Simulation summary

K2Fe4O7 [P-31m] | r2SCAN+U | highest magnetic moment on any atom 3.98 μB | μ_0M 0.00 T | E(lowest non-FM order) − E(FM) -269 meV per magnetic atom
tetragonal BaSrZrNbO6 [#99] | r²SCAN | highest magnetic moment on any atom 0.25 μB | μ_0M 0.00 T | abs(P(E_F)) 0.00 % | E(lowest non-FM order) − E(FM) -14 meV per magnetic atom
monoclinic FeCr2S4 [#12] | r²SCAN (remark: the magnetic order is undecided) | highest magnetic moment on any atom 3.35 μB | μ_0M 0.20 T | E(lowest non-FM order) − E(FM) -66 meV per magnetic atom [experimental value: FeCr2S4 (Fd-3m): ordered moment 4.2 μB (powder, for Fe, neutron diffraction); FeCr2S4 (spinel, Fd-3m): saturation moment per atom 0.227 μB]
orthorhombic Y3Pd [#62] | r²SCAN | highest magnetic moment on any atom 0.07 μB | μ_0M 0.07 T | abs(P(E_F)) 10 %
orthorhombic Y4ZnSi3 [#25] | r²SCAN (remark: the magnetic order is undecided) | highest magnetic moment on any atom 0.12 μB | μ_0M 0.06 T | abs(P(E_F)) 17 %
hexagonal Sc3V2Si3 [#193] | r²SCAN | highest magnetic moment on any atom 1.44 μB | μ_0M 0.00 T | abs(P(E_F)) 0.00 % | E(lowest non-FM order) − E(FM) -79 meV per magnetic atom
monoclinic MnSc4S7 [#8] | r²SCAN | highest magnetic moment on any atom 4.28 μB | μ_0M 0.00 T | E(lowest non-FM order) − E(FM) -16 meV per magnetic atom
VCr8 [I4/mmm] | r²SCAN | highest magnetic moment on any atom 2.47 μB | μ_0M 0.00 T | abs(P(E_F)) 0.00 % | E(lowest non-FM order) − E(FM) -191 meV per magnetic atom
monoclinic ScV2O6 [#8] | r2SCAN+U (remark: the magnetic order is undecided) | highest magnetic moment on any atom 0.69 μB | μ_0M 0.10 T | E(lowest non-FM order) − E(FM) 0.0 meV per magnetic atom
spinel MnFe2O4 [Fd-3m] | r²SCAN | highest magnetic moment on any atom 3.86 μB | μ_0M 0.77 T | E(lowest non-FM order) − E(FM) -288 meV per magnetic atom [experimental value: ordered moment 4.6 μB (spinel, powder, for Mn, 4.2 K, mean over tetrahedral A site, about 81% Mn, rest Fe, neutron diffraction), saturation magnetisation 0.5 T (298 K)]
Co6Ge2B [Amm2] | r²SCAN | highest magnetic moment on any atom 1.49 μB | μ_0M 0.00 T | abs(P(E_F)) 0.00 % | E(lowest non-FM order) − E(FM) -11 meV per magnetic atom
hexagonal TiVGaN [#186] | r²SCAN | highest magnetic moment on any atom 0.84 μB | μ_0M 0.00 T | abs(P(E_F)) 0.00 % | E(lowest non-FM order) − E(FM) -36 meV per magnetic atom
cubic AgCr2Te4 [#227] | r²SCAN | highest magnetic moment on any atom 3.13 μB | μ_0M 0.35 T | abs(P(E_F)) 24 % | E(lowest non-FM order) − E(FM) 34 meV per magnetic atom
Mn2AlB2 MAB phase [Cmmm] | GGA-PBEsol | highest magnetic moment on any atom 0.62 μB | μ_0M 0.00 T | abs(P(E_F)) 0.00 % | E(lowest non-FM order) − E(FM) -18 meV per magnetic atom [experimental value: ordered moment 0.71 μB (for Mn, 1.6 K, neutron powder diffraction)]
NpPu6O12 [R-3] | r²SCAN | highest magnetic moment on any atom 4.10 μB | μ_0M 1.26 T | abs(P(E_F)) 100 % | E(lowest non-FM order) − E(FM) 10 meV per magnetic atom
rhombohedral GdGaCl [#166] | r2SCAN+rVV10 | highest magnetic moment on any atom 7.06 μB | μ_0M 0.00 T | abs(P(E_F)) 0.00 % | E(lowest non-FM order) − E(FM) -16 meV per magnetic atom
tetragonal CeCoAl4Si2 [#123] | r²SCAN (remark: the magnetic order is undecided) | highest magnetic moment on any atom 0.90 μB | μ_0M 0.00 T | abs(P(E_F)) 0.00 % | E(lowest non-FM order) − E(FM) -2 meV per magnetic atom
hexagonal Y5In3 [#193] | r²SCAN (remark: the magnetic order is undecided) | highest magnetic moment on any atom 0.03 μB | μ_0M 0.02 T | abs(P(E_F)) 13 %
monoclinic Sr2ZnOsO6 [#14] | r²SCAN | highest magnetic moment on any atom 0.90 μB | μ_0M 0.19 T | abs(P(E_F)) 100 % | E(lowest non-FM order) − E(FM) 14 meV per magnetic atom
tetragonal SmMnSi [#129] | r²SCAN (remark: 4f moments left out) | highest magnetic moment on any atom 3.69 μB | μ_0M 0.00 T | abs(P(E_F)) 0.00 % | E(lowest non-FM order) − E(FM) -180 meV per magnetic atom
orthorhombic Ti2VO5 [#63] | r2SCAN+U | highest magnetic moment on any atom 1.80 μB | μ_0M 0.38 T | abs(P(E_F)) 100 % | E(lowest non-FM order) − E(FM) 26 meV per magnetic atom
Ti2MoTl [P4/mmm] | r²SCAN (remark: the magnetic order is undecided) | highest magnetic moment on any atom 0.18 μB | μ_0M 0.00 T | abs(P(E_F)) 0.00 % | E(lowest non-FM order) − E(FM) -2 meV per magnetic atom
rhombohedral FeRh [#166] | r²SCAN | highest magnetic moment on any atom 3.14 μB | μ_0M 0.00 T | abs(P(E_F)) 0.00 % | E(lowest non-FM order) − E(FM) -29 meV per magnetic atom [experimental value: FeRh (CsCl type, Pm-3m): ordered moment 3.2 μB (for Fe, ferromagnetic phase, above transition, neutron diffraction); FeRh (CsCl-type, Pm-3m): saturation moment per atom 1.85 μB (polycrystal, 52.0 at.% Rh; high-temperature ferromagnetic phase, extrapolated to 0 K, magnetization)]
tetragonal Cs2CrF5 [#123] | r²SCAN | highest magnetic moment on any atom 2.38 μB | μ_0M 0.00 T | E(lowest non-FM order) − E(FM) -12 meV per magnetic atom